## Mg3ZnO4 (Imm2)
PBEsol results
theoretical smallest direct gap: 2.742 eV

## TeBiI (P3m1)
HSE06+D3(BJ) results
theoretical smallest direct gap: 1.744 eV
measured: TeBiI (P-3m1): band gap = 0.38 eV

## rhombohedral ordered Ga0.2Al0.8P0.6As0.4 (R3m, No. 160)
MVS results
theoretical smallest direct gap: 2.922 eV

## GaAl3Sb3As (R3m)
B3PW91 results
theoretical smallest direct gap: 1.260 eV

## orthorhombic ordered Sc0.5In0.25Al0.25N (Cmmm, No. 65)
DD-r²SCANH results
theoretical smallest direct gap: 2.002 eV

## orthorhombic ordered ZnS0.25Se0.5Te0.25 (Pmm2, No. 25), shear strain of +3.6% between the [100] and [010] directions
MS0 results
theoretical smallest direct gap: 1.483 eV

## hexagonal LuKO2 (P6_3/mmc, No. 194)
HSE06 results
theoretical smallest direct gap: 5.335 eV
directional harmonic mean hole mass ⟨1/m_h*⟩⁻¹: 1.163 m0
G_Hill: 55.42 GPa
VRH Young's modulus: 138.4 GPa
second-order elastic constant C11: 216.0 GPa
second-order elastic constant C12: 57.64 GPa

## trigonal B3AlP2Sb2 (P3m1, No. 156)
r2SCAN results
theoretical smallest direct gap: 0.439 eV

## Mg2PbSe4 (I-42m)
HSE06 results
theoretical smallest direct gap: 1.802 eV
directional harmonic mean hole mass ⟨1/m_h*⟩⁻¹: 0.513 m0
G_Hill: 11.79 GPa
VRH Young's modulus: 30.22 GPa
second-order elastic constant C11: 30.24 GPa
second-order elastic constant C12: 14.98 GPa

## monoclinic SrSF (C2/m, No. 12)
HSEsol+SOC results
theoretical smallest direct gap: 4.043 eV
directional harmonic mean hole mass ⟨1/m_h*⟩⁻¹: 1.590 m0
G_Hill: 29.10 GPa
VRH Young's modulus: 73.63 GPa
Poisson's ratio (Hill): 0.265
longitudinal sound velocity v_l (polycrystalline): 4.737 km s⁻¹

## tetragonal Si4C3Ge (I-42m, No. 121), uniaxial [110] strain of +0.5%
mBJ results
theoretical smallest direct gap: 0.788 eV

## Mg2GeSiAs4 (I-42m)
HSE06 results
theoretical smallest direct gap: 0.522 eV

## orthorhombic SnMg4Se5 (Immm, No. 71)
r²SCAN+rVV10 results
theoretical smallest direct gap: 1.420 eV

## trigonal ordered Mg0.5Zn0.5S (P3m1, No. 156)
MS2 results
theoretical smallest direct gap: 2.902 eV

## monoclinic Ac4N2O3 (C2/m, No. 12)
TASK results
theoretical smallest direct gap: 3.002 eV

## KSbO2 (C2/c)
r2SCAN results
theoretical smallest direct gap: 2.265 eV

## 4H-SiC (P6_3mc, No. 186), -1.2% (0001) biaxial strain
HSE06 results
theoretical smallest direct gap: 4.410 eV
measured: unstrained SiC (cubic, F-43m): smallest direct gap = 6.0 eV (300 K)

## rock-salt NaCl (Fm-3m), +1.6% biaxial strain in the (110) plane
HSE06 results
theoretical smallest direct gap: 6.410 eV
measured: unstrained NaCl (Fm-3m): band gap = 8.5 eV

## rhombohedral NbKO3 (R-3, No. 148)
HSE06 results
theoretical smallest direct gap: 5.597 eV

## cubic BAs
PBEsol results
theoretical smallest direct gap: 3.262 eV
measured: smallest direct gap = 4.12 eV (298 K, ellipsometry)

## ZnHgTe2 (P3m1)
PBE0 results
theoretical smallest direct gap: 1.286 eV

## trigonal ordered Mg0.25Zn0.75Se (P3m1, No. 156)
LDA results
theoretical smallest direct gap: 1.337 eV

## rhombohedral ordered Cd0.6Hg0.4Se0.2Te0.8 (R3m, No. 160), -1.6% (10-10) biaxial strain
HISS results
theoretical smallest direct gap: 0.947 eV
ΔE vs. the undeformed cell: 3.875 meV per atom
average of the two in-plane principal stresses (tension taken as positive): -1.161 GPa

## triclinic SeS2 (P1, No. 1)
HSEsol results
theoretical smallest direct gap: 3.180 eV